{"formula": "Ag2HgSiSTe3", "sg": "Cm, monoclinic", "xc": "SevenNet-0 (machine-learned potential)", "volume [Å³ per atom]": 30}
{"formula": "LaAg2BiO2Se2", "sg": "P4mm, tetragonal", "xc": "GGA-PBEsol", "volume [Å³ per atom]": 19}
{"formula": "C10H6Te2", "sg": "P-1", "xc": "r2SCAN+D3(BJ)", "remark": "doubtful: the cell isn't fully relaxed", "volume [Å³ per atom]": 13, "experiment": "volume = 13.11 Å³/atom (298 K, diffraction)"}
{"formula": "YVNO", "sg": "P4/mmm", "xc": "r2SCAN meta-GGA", "volume [Å³ per atom]": 12}
{"formula": "C4H10N2O2", "sg": "Pnma, orthorhombic", "case": "+0.8% (100) biaxial strain", "xc": "rVV10", "volume [Å³ per atom]": 9, "experiment": "unstrained C4H10N2O2 (Pnma): volume = 10.03 Å³/atom (293 K, diffraction)"}
{"formula": "open-framework Si (Si24)", "sg": "Cmcm", "case": "-0.8% uniaxial strain along [001]", "xc": "GFN1-xTB (tight binding)", "volume [Å³ per atom]": 24, "experiment": "unstrained Si (Fd-3m): volume = 20.02 Å³/atom (298 K, diffraction)"}
{"formula": "Ni2Cu4Al", "sg": "R3m", "case": "-0.8% biaxial strain in the (0001) plane", "xc": "GGA-PBEsol", "volume [Å³ per atom]": 11}
{"formula": "LuCuSSe", "sg": "C2/m", "xc": "GGA-PBEsol", "volume [Å³ per atom]": 20}
{"formula": "titanium ruthenium silicide (TiRu6Si5)", "sg": "Cmmm, orthorhombic", "case": "+1% uniaxial strain parallel to [010]", "xc": "HSE06 hybrid DFT", "volume [Å³ per atom]": 13}
{"formula": "AZTS", "sg": "Aem2, orthorhombic", "xc": "MACE-MPA-0 (machine-learned potential)", "volume [Å³ per atom]": 24}
{"formula": "Fe2PtNiN", "sg": "P4/mmm", "case": "at 10 GPa", "xc": "GGA-PBEsol", "volume [Å³ per atom]": 10}
{"formula": "lithium sodium bismuth selenide (LiNaBi2Se4)", "sg": "P2/m, monoclinic", "xc": "GGA-PBEsol", "volume [Å³ per atom]": 25}
{"formula": "Hg-Ga-Al compound HgGa6Al", "sg": "P4/mmm, tetragonal", "case": "10 GPa", "xc": "MS2", "volume [Å³ per atom]": 16}
{"formula": "potassium indium gallium antimonide (K2InGaSb2)", "sg": "Cm, monoclinic", "xc": "GGA-PBEsol", "volume [Å³ per atom]": 34}
{"formula": "PbTa6C3Ge4", "sg": "R3m, rhombohedral", "xc": "PET-MAD-S 1.6 (machine-learned potential)", "volume [Å³ per atom]": 18}
{"formula": "beta-PbO", "sg": "Pbcm", "case": "+0.8% uniaxial strain along [001]", "xc": "PET-OMAD-S+D3(BJ) (machine-learned potential)", "volume [Å³ per atom]": 18, "experiment": "unstrained PbO (Pbcm): volume = 19.08 Å³/atom (diffraction)"}